PET-OMat-S (machine-learned potential) predicts that the Be2YN2Br(11-20) surface (space group P-6m2) (7.8 Å thin film) (remark: doubtful: the cells may differ in a second way, such as a distortion that only some of them made, so their differences needn't come from the stated change) has a surface energy of 0.0 J/m2.
MS2 predicts that V6Bi3Sb (space group R3m) (remark: doubtful: it includes the strain energy of another functional's geometry) has an energy of formation of 0.0 eV/atom.
vdW-DF-cx gives a nanosheet of gamma-gallium monoselenide (space group R3m) (1 layer thick) (remark: doubtful: it includes the strain energy of another functional's geometry) an energy of formation of -0.5 eV/atom.
LDA predicts that the (11-20) surface of Si5CGe4 (space group R3m) (7.5 Å film) has a density of states within about 0.2 eV of the Fermi level of 0.264 states/eV per atom.
HSEsol predicts that the (11-20) surface plane of RbSbF6 (rubidium hexafluoroantimonate) (space group R-3) (15.5 Å thin film) has an ionization energy of 11.5 eV.
PBE+D3(BJ) predicts that the Al2AsP(010) surface (space group Pmc21) (20.4 Å thin film) (remark: doubtful: it includes the strain energy of another functional's geometry) has a surface energy of 0.9 J/m2.
PBEsol predicts that the point defect Nb_i^{0} in Nb (columbium) (space group Im-3m) (32-atom simulation cell) has a largest shift of a host atom of 1.152 Å.
PBE gives the point defect V_Na^{0} (site 1 of 3) in Na3GdBr6 (space group R3) (30-atom simulation cell) (remark: doubtful) a net spin moment of the cell of 21.61 μB and a largest spin moment on one atom of 6.765 μB.
PBE gives the Ti2Si3Ge(100) surface (space group C2) (8.5 Å thin film) a density of states within about 0.2 eV of the Fermi level of 0.487 states/eV per atom.
LDA predicts that CoNiZr2O6 (space group R3) has a net moment of 0.5 μB/atom.
LDA predicts that a nanosheet of CrI3 (chromic iodide) (space group P3112) (2-layer slab) has a computed band gap of 1.0 eV. Experiment gives CrI3 (R-3) an optical gap of 1.5 eV (film, 1 layer, differential reflectance).
PBE gives the NbSiAs(100) surface (space group P4/nmm) (5.2 Å thin film) (remark: doubtful: it includes the strain energy of another functional's geometry) a surface energy of 1.9 J/m2.
LDA gives Se substituting for Cl in matlockite (PbFCl) (space group P4/nmm) (1 in 8) a net spin moment of the cell of 1 μB and a largest spin moment on one atom of 0.806 μB.
PBE predicts that the point defect V_Zr^{0} in ZrTiO4 (zirconium titanate) (space group Pnc2) (24-atom simulation cell) has a net spin moment of the cell of 4 μB and a largest spin moment on one atom of 0.576 μB.
PBEsol gives K5NaSb2 (space group P3m1) a mean electron mass of 0.10 m_e.
PBE+D3(BJ) gives the point defect Sb_Hf (site 1 of 2) in Hf3ReS8 (space group P-6m2) (1 of 9 replaced) a density of states within about 0.4 eV of the Fermi level of 0.307 states/eV per atom.
r²SCAN gives the monoclinic cobalt monogermanide(010) surface (space group C2/m) (9.3 Å thin film) a computed band gap of 0.0 eV. Experimentally, bulk CoGe (P213) has a band gap of 0 eV (metallic, no gap).
PBE0@PBE predicts that the InAl2P2As(11-20) surface (space group P3m1) (10.0 Å thin film) has a computed smallest direct gap of 2.540 eV.
PBEsol gives Mg4SnSiGe2O12 (space group P1) an energy of mixing from Mg2SnGeO6 and Mg2SiGeO6 in the Cm structure of -19.20 meV/atom.
PBE+D3 gives the point defect V_Se^{0} in SnSSe (space group P63mc) (+1.6% biaxial strain in the (0001) plane of the ordered structure, 24-atom supercell) a computed gap between filled and empty levels of 0.167 eV.
HSE06@PBE predicts that a sheet of Bi2Sb2TeSe5 has an ionization energy of 5.8 eV.
LDA gives PbI2 (lead diiodide) (space group Cmce) a mean electron mass of 0.30 m_e.
HSE06@PBE gives the LiNO2(010) surface (space group Imm2) (12.9 Å thin film) a computed band gap of 3.8 eV.
PBE predicts that the point defect Ge_Ga (next to 3 As and 1 Sb) in In2GaSbAs2 (space group P3m1) (1 of 6 replaced) (remark: doubtful) has a net spin moment of the cell of 0.096 μB and a largest spin moment on one atom of 0.011 μB.